Computed values

Calculations on MgAu3Mn [P2_1/m] (with the lattice vectors of MnAu3Al) with r2SCAN yield a density of electronic states g(E) within roughly 0.2 eV on either side of the Fermi level of 0.343 states/eV per atom, a degree of spin polarisation around EF of -20.30 % and a max. atomic spin moment ms of 4.221 Bohr magnetons. With WC, we obtain for Co2PdSi2 [P4/mbm] (remark: doubtful: it includes the strain energy of another functional's geometry) a ΔHf of -0.6 eV atom⁻¹. With HSE06, we obtain for Ta3WS7Te [Pm] a density of electronic states g(E) within roughly 0.4 eV on either side of the Fermi level of 0.346 states/eV per atom. Calculations on Cl [Cmce] (at 1.5 GPa) with rev-vdW-DF2 yield a lowest zone-center optical phonon frequency (negative if imaginary) of 48.41 cm⁻¹. Calculations on corrosive sublimate [Cmc2_1] (with the lattice vectors of HgBr2) with rev-vdW-DF2 yield an electron band mass of 0.64 mₑ. With r2SCAN, we obtain for In5Ta4Zn [P4/mmm] an average volume per atom of 19 Å³ per atom. Calculations on Cu2CoLa6Ba3 [P-31c] with r2SCAN yield a density of electronic states g(E) within roughly 0.4 eV on either side of the Fermi level of 1.492 states/eV per atom and a total energy minus that of the P-31m configuration in which 67% of pairs are unlike of -3.537 meV/atom. With PBEsol, we obtain for W8Nb [I4/mmm] ((001) in-plane biaxial strain of +3%, no out-of-plane cell relaxation) a density of electronic states g(E) within roughly 0.2 eV on either side of the Fermi level of 0.418 states/eV per atom, an E_strain of 58.78 meV/atom and a ⟨σ∥⟩ (tension positive) of 18.61 GPa. With LDA, we obtain for Hf3TiC2S2 [P-3m1] a density of electronic states g(E) within roughly 0.4 eV on either side of the Fermi level of 0.223 states/eV per atom. With MACE-MPA-0 (machine-learned potential), we obtain for CdTl2SiS4 [I-42m] a lowest zone-center optical phonon frequency (negative if imaginary) of 10.64 cm⁻¹. With MACE-MPA-0 (machine-learned potential), we obtain for RuAg2CuO4 [P2/m] a lowest zone-center optical phonon frequency (negative if imaginary) of 74.67 cm⁻¹. Calculations on Au6PtAg [I4/mmm] with MACE-MPA-0 (machine-learned potential) yield a lowest zone-center optical phonon frequency (negative if imaginary) of 57.19 cm⁻¹. With MACE-MPA-0 (machine-learned potential), we obtain for Ni3Hf2Si4 [P-3m1] an average volume per atom of 15 Å³ per atom. With PBEsol, we obtain for Ca4BaTe3Se2 [Cm] ((010) in-plane biaxial strain of +2.4%, no out-of-plane cell relaxation) a calculated VBM–CBM gap of 1.4 eV. Calculations on TiSi4C4Sn [Cm] with PET-MAD-S 1.6 (machine-learned potential) yield a G_VRH of 51.15 GPa, a Hill Young's modulus EH of 131.8 GPa, an isotropic Poisson ratio (VRH) of 0.289, an isotropic aggregate VP of 6.566 km s⁻¹, a transverse elastic wave velocity in the polycrystal of 3.577 km s⁻¹ and a Debye temperature from elastic constants of 497.9 K. Calculations on Pt2PdCo5 [R3m] with r2SCAN yield a net magnetization of 1.3 Bohr magnetons per atom. Calculations on Pt3Ni5 [R3m] (spins ferromagnetic) with rMS-RPBEl yield a calculated VBM–CBM gap of 0.0 eV. With r2SCAN, we obtain for Cu2Ca2PAs [P-6m2] a median photon energy of the optical transitions of 3.039 eV. Calculations on Sn8AuCu [C222] (-0.8% (010) biaxial strain) with PBEsol yield an average volume per atom of 24 Å³ per atom. With r²SCAN+D3(BJ), we obtain for CaSbO3 [R-3] (with the lattice vectors of CaBiO3) a strong-absorption edge at α = 10 × 10⁴ cm⁻¹ of 2.287 eV, a reflectivity at 589 nm of 23.54 %, an optical constant n at 589 nm of 2.882, an imaginary part of the refractive index at 589 nm of 0.074, an optical constant n at 193 nm of 1.863 and an imaginary part of the refractive index at 193 nm of 1.278. With PBEsol, we obtain for chalcopyrite CdSiAs2 [I-42d] (-1.5% biaxial strain in the (100) plane) an electron band mass of 0.05 mₑ. With DD-r²SCANH, we obtain for Bi2GeO5 [Cmc2_1] (+2% (100) biaxial strain) a calculated lowest direct band-gap energy E_dir of 4.250 eV. As measured, Bi2GeO5 (orthorhombic, Cmc21) has an optical gap of 3.35 eV (powder, nanostructure, from absorption edge near 370 nm, nanosheet microflowers, UV-vis diffuse reflectance). Calculations on CrPt [P4/mmm] (-1% uniaxial strain along [001]) with PBEsol+DMFT yield a largest paramagnetic-state d-shell local moment at long times of 2.066 Bohr magnetons and a max. d-shell μ_inst of 2.839 Bohr magnetons. Calculations on InAs [P63mc] (on the lattice of InSb) with r2SCAN yield a lowest zone-center optical phonon frequency (negative if imaginary) of 50.49 cm⁻¹. Calculations on Ba2ZnPBi [Cmc2_1] with SG4 (remark: doubtful: it includes the strain energy of another functional's geometry) yield a ΔHf of -0.8 eV atom⁻¹. Calculations on Sc6WO12 [R-3] (-2.4% biaxial strain in the (0001) plane) with PBEsol yield an average volume per atom of 11 Å³ per atom. In the lab, unstrained Sc6WO12 (R-3) shows a volume of 11.66 Å³/atom (diffraction). Calculations on Mg5Hg3S7Se [P3m1] with PBEsol yield a harmonic mean of the directional hole effective masses of 0.326 mₑ. Calculations on barium metatitanate [I4/m] with r2SCAN yield an average volume per atom of 15 Å³ per atom. Measurements on BaTiO3 (R3m) find a volume of 12.84 Å³/atom (diffraction). Calculations on AlGa2B2P5 [R3m] (ordered R3m structure with 14% unlike-atom pairs) with PBEsol yield an average volume per atom of 17 Å³ per atom. Calculations on Cu2ThSb2 [P-3m1] with MACE-MPA-0 (machine-learned potential) yield a ΔHf of -0.4 eV atom⁻¹. With PBEsol+DMFT, we obtain for PdNiCo2 [P4/nmm] a calculated VBM–CBM gap of 0.0 eV. Calculations on Pb3Pt2 [P-3m1] with PET-OMat-S (machine-learned potential) yield a compression modulus of 63 GPa.